First-principles data

| Formula | Symmetry | Case | Theory | Remark | Result | experimental value |
|---|---|---|---|---|---|---|
| MnI2 | P-3m1, no. 164 | - | LAK | - | spin magnetic moment μ_S on the manganese atom 4.58 μ_B | ordered moment 4.6 μB (CdI2 type, for Mn, helimagnetic phase) |
| Fe3Y | R-3m, no. 166 | - | rVV10 | - | average volume per atom 15 A^3/atom | - |
| TiOBr | Pmmn, no. 59 | - | PBE | it relaxed far from the starting structure | ΔH_f -2.1 eV/atom | - |
| ottemannite Sn2S3 | - | - | optB88-vdW | - | unit-cell parameter a 9.000 angstrom; cell parameter along the b axis 3.821 angstrom; unit-cell parameter c 14.091 angstrom | a = 8.878, b = 3.751, c = 14.02 Å (diffraction, on the paper's own axes) |
| YbVO4 | I41/amd | - | rev-vdW-DF2 | - | ΔH_f -2.9 eV/atom | - |
| tetragonal AuCsI3 perovskite | - | using the r2SCAN-rVV10 relaxed structure | CAM-B3LYP | - | calculated smallest direct band-gap energy E_g,dir 2.73 eV | optical gap 1.31 eV (distorted perovskite, optical reflectivity) |
| Lu7CsS11 | Cmce, no. 64 | - | r2SCAN+D3 | - | average volume per atom 25 A^3/atom | volume 25.13 Å³/atom (293 K, diffraction) |
| bütschliite K2CaC2O6 | - | - | vdW-DF-cx | - | bulk modulus B_0 48 GPa | bulk modulus 46.9 GPa (single crystal, 295 K, single-crystal and powder synchrotron XRD in a diamond anvil cell) |
| monoclinic WMgO4 | - | - | rVV10 | - | calculated smallest direct band-gap energy E_g,dir 3.28 eV | band gap 4.06 eV (wolframite, direct, optical absorption) |
| kagome metal Bi5Ti3Cs | - | - | optB86b-vdW | - | average volume per atom 30 A^3/atom | - |
| alpha-W2ZrO8 | - | - | PBE+U | - | unit-cell parameter a 9.290 angstrom | a = 9.154 Å (cubic) |
| InZr2C MAX phase | P63/mmc, no. 194 | - | revPBE | - | bulk modulus B_0 114 GPa | bulk modulus 127 GPa (MAX phase) |
| YAG (Y3Al5O12) | Ia-3d | - | rev-vdW-DF2 | - | speed of sound for longitudinal waves 8.41 km s⁻¹; shear-wave speed 4.85 km s⁻¹; Debye temperature 722 K | longitudinal speed of sound 8.56 km/s (garnet), transverse speed of sound 5.03 km/s (garnet, single crystal), Debye temperature 754 K (cubic, single crystal) |
| Rh3Ti | Pm-3m, no. 221 | - | r2SCAN+D3 | - | average volume per atom 14 A^3/atom | volume 13.96 Å³/atom (diffraction) |
| spinel MnFe2O4 | Fd-3m | - | PBE+U | - | spin magnetic moment μ_S on the manganese atom 3.97 μ_B; spin magnetic moment μ_S on the iron atom 3.92 μ_B | ordered moment 4.6 μB (spinel, powder, for Mn, 4.2 K, mean over tetrahedral A site, about 81% Mn, rest Fe, neutron diffraction), ordered moment 4.6 μB (spinel, for Fe, 4.2 K, octahedral B-site average, about 90% Fe, rest Mn, neutron diffraction) |
| rocksalt NaF | - | - | r2SCAN0 | - | elastic stiffness c33 124 GPa; elastic stiffness c44 30.1 GPa; elastic stiffness c66 30.1 GPa | C44 27.94 GPa (single crystal, 300 K) |
| B2 CoHf | Pm-3m, no. 221 | - | PBE+D3 | - | ΔH_f -0.4 eV/atom | formation enthalpy -95 kJ/mol (experimental value quoted from Guo and Kleppa) |
| B4C | Cm, no. 8 | - | HSE06+D3 | - | unit-cell parameter a 8.679 angstrom; cell parameter along the b axis 5.548 angstrom; unit-cell parameter c 4.999 angstrom; β angle 118.75 deg | - |
| cubic double perovskite WMgBa2O6 | - | - | PBE+D3 | without LO-TO splitting | highest Γ-point phonon frequency 795 cm-1 | highest zone-centre phonon 807 cm⁻¹ (300 K, Raman spectroscopy) |
| zinc-blende GaP | F-43m | - | B3LYP | - | calculated smallest direct band-gap energy E_g,dir 2.58 eV | smallest direct gap 2.78 eV (298 K, at zone centre) |
| rocksalt RbF | - | - | r2SCANh | - | zone-center TO phonon frequency 159 cm-1 | zone-centre TO phonon 156 cm⁻¹ (infrared reflectivity oscillator fit) |
| pyrite-type NiSe2 | Pa-3, no. 205 | - | BEEF-vdW | - | unit-cell parameter a 6.017 angstrom | a = 5.96 Å (powder) |
| CaTe2O5 | P21/c | - | B3LYP | - | calculated smallest direct band-gap energy E_g,dir 5.41 eV | - |
| K2MgC2O6 | R-3m, no. 166 | - | r2SCAN0 | - | calculated bandgap 7.6 eV | - |
| monoclinic KClO3 | - | - | AM05 | - | average volume per atom 19 A^3/atom | volume 17.05 Å³/atom (diffraction) |
| ThOSe | P4/nmm, no. 129 | - | AM05 | - | unit-cell parameter a 3.997 angstrom; unit-cell parameter c 7.004 angstrom | a = 4.018, c = 7.02 Å (100 K, diffraction) |
| AgBiP2Se6 | R-3 | - | AM05 | it relaxed far from the starting structure | unit-cell parameter a 6.636 angstrom; unit-cell parameter c 65.948 angstrom | a = 6.652, c = 39.615 Å (single crystal, 298 K, single-crystal X-ray diffraction) |
| TiRu2Ge | Fm-3m, no. 225 | - | r²SCAN | - | average volume per atom 14 A^3/atom | - |
| NaGe3P3 | Pmc21, no. 26 | - | r2SCAN+D3 | - | unit-cell parameter a 3.613 angstrom; cell parameter along the b axis 8.279 angstrom; unit-cell parameter c 10.333 angstrom | a = 3.628, b = 8.407, c = 10.332 Å (93 K, diffraction, on the paper's own axes) |
| OsCa3LiO6 | R-3c, no. 167 | - | BLYP | - | ΔH_f -2.4 eV/atom | - |
| orthorhombic perovskite AlScO3 | - | - | r²SCAN | - | effective isotropic shear modulus μ 133 GPa; Young's modulus of a randomly oriented polycrystal 335 GPa; Poisson coefficient ν in the isotropic approximation 0.257; elastic stiffness c11 463 GPa; elastic stiffness c33 415 GPa; elastic stiffness c44 129 GPa | shear modulus 140 GPa (perovskite, isotropic aggregate) |
| chalcopyrite CuGaSe2 | I-42d | - | rVV10 | - | ΔH_f -0.4 eV/atom | formation enthalpy -316.6 kJ/mol |